Calculated properties

Calculations on MgHfIrGa (F-43m) with SCAN yield a mean atomic volume of 16.2 Å^3/atom. With SCAN+rVV10, we obtain for TaNb3Sn2 (Amm2) a theoretical bandgap energy of 0.00 eV. Calculations on AlB4N5 (R3m) (+0.5% biaxial strain in the (0001) plane) with HSE yield a theoretical bandgap energy of 4.31 eV. With HISS, we obtain for Fe3PtB2 (Fmm2) (on the lattice of Fe3NiB2) a DOS within ~0.2 eV of EF of 0.209 states/eV per atom, a spin polarization near the Fermi level of -6.59 % and a maximum site-projected spin moment of 2.985 Bohr magnetons. With GGA-PBEsol, we obtain for Sb2Ge2O7 (C2/m) (at 12 GPa) a lowest optical phonon frequency at Γ (imaginary shown as negative) of -90.48 1/cm. With r²SCAN, we obtain for SrEuIr4Ge4 (Cmmm) a compression modulus of 115 GPa. Calculations on In4SbAsBi2 (I-4) with HSE yield a mean atomic volume of 34.8 Å^3/atom. With PET-MAD-S 1.6 (machine-learned potential), we obtain for Zr3MoIn2C2 (P3m1) an elastic stiffness c44 of 78.11 GPa, a νH of 0.235, a longitudinal sound velocity vl (polycrystalline) of 5.462 km s⁻¹, a polycrystalline transverse sound velocity of 3.215 km s⁻¹ and a Debye temperature (elastic) of 409.7 K. Calculations on Li2CdI4 (I-42m) with HSE yield a theoretical minimum direct energy gap of 4.100 eV. With GGA-PBEsol, we obtain for ScAgF4 (P4/mmm) a mean atomic volume of 12.5 Å^3/atom. With HSE, we obtain for α-Sn (Fd-3m) (+1.6% uniaxial strain along [001], other dimensions held) a theoretical bandgap energy of 0.00 eV. When unstrained Sn (α, Fd-3m) is measured, the band gap is 0.0 eV (0 K). Calculations on BaMnAs (P4/nmm) (on the lattice of BaMnP) with PBEsol+DMFT yield a long-time d-shell moment in the paramagnet (maximum over sites) of 2.211 Bohr magnetons and a maximum equal-time d-shell moment of 2.775 Bohr magnetons. With r²SCAN, we obtain for Cs2LiInF6 (P-3m1) (+1.5% shear strain between [11-20] and [0001]) a lowest optical phonon frequency at Γ (imaginary shown as negative) of 44.16 1/cm. Calculations on MgHfN2 (I4_1/amd) (+3.6% uniaxial strain along [100]) with r²SCAN yield a theoretical minimum direct energy gap of 1.158 eV. With MACE-MPA-0+D3(BJ) (machine-learned potential), we obtain for laitakarite (Bi4Se3) (R-3m) a lowest optical phonon frequency at Γ (imaginary shown as negative) of 34.73 1/cm. Calculations on MgMoAu2 (P4/mmm) with PET-OMAD-S (machine-learned potential) yield a compression modulus of 152 GPa. Calculations on CaF2 (Pnma) with WC yield a mean atomic volume of 12.1 Å^3/atom. As measured, CaF2 (Fm-3m) has a volume of 13.50 Å³/atom (100 K, diffraction). Calculations on Ca4AuCu (I422) with SOGGA11 yield a formation energy from the elements of -0.28 eV/atom. Calculations on Ba2AgCu (R3m) (-2% biaxial strain in the (11-20) plane) with r2SCAN+rVV10+SOC yield a mean atomic volume of 36.8 Å^3/atom. Calculations on PtCuAsS2 (Cmc2_1) with mTASK yield a DOS within ~0.4 eV of EF of 0.144 states/eV per atom. With DFT-LDA, we obtain for Al2B2P3Sb (R3m) a mean atomic volume of 17.2 Å^3/atom. Calculations on LiRuF6 (R-3) with r²SCAN yield a maximum site-projected spin moment of 1.835 Bohr magnetons. Calculations on PtNi5 (P-6m2) with DFT-LDA yield a DOS within ~0.2 eV of EF of 1.987 states/eV per atom, a spin polarization near the Fermi level of -79.70 % and a maximum site-projected spin moment of 0.643 Bohr magnetons. With GGA-PBEsol, we obtain for NbTiMo4 (Cmm2) (remark: without LO-TO splitting) a top zone-centre optical mode of 258 1/cm.